compound & space group & system & theory & result & observed \\
\hline
monoclinic VReSi4 & C2/m & (100)-oriented surface, slab thickness = 19.1 Å & PBEsol & DOS within ~0.2 eV of E$_F$ 0.373 states/eV per atom & - \\
hcp copper & - & - & r2SCAN & DOS within ~0.2 eV of E$_F$ 0.308 states/eV per atom; average electron speed at the Fermi level 10.11 10⁵ m/s & - \\
In6Se5S & P1 & neutral Li interstitial, 36-atom cell & r²SCAN+D3(BJ) & maximum host-atom displacement 0.253 angstrom & - \\
6H-SiC & P63mc & B substituting for C (site 2 of 3), 1 in 24 & PBE & cell length a 3.099 angstrom; c 15.27 angstrom; mean distance between the dopant and its 4 nearest neighbours 1.953 angstrom; lattice volume change on a per-atom basis 0.914 % & - \\
lanthanum sesquioxide (La$_2$O$_3$) & P6/mmm, No. 191 & nitrogen at the oxygen position (NO), biaxial ε$_∥$ = +2% on (0001), doping level 1/18 & r2SCAN & net spin magnetic moment per cell 1 μB; highest spin moment of any atom 0.550 μB & - \\
VTiSiGe & Pmm2, No. 25 & silver at the titanium position (Ag$_\text{Ti}$) (next to 4 Ge, 2 Si and 6 Ti), 1 of 8 replaced & PET-OMat-S (machine-learned potential) & energy of substitution 1.87 eV & - \\
2H-WSSe & P6$_3$mc, No. 186 & 2D form, layer count 3 & r²SCAN+D3(BJ) & computed E$_{gap}$ 0.39 eV & WSSe (P3m1): optical gap 1.89 eV (film, 1 layer, 4 K, reflectance contrast and photoluminescence) \\
WNbS$_4$ & - & 2D form & WC & DOS within ~0.4 eV of E$_F$ 0.435 states/eV per atom & - \\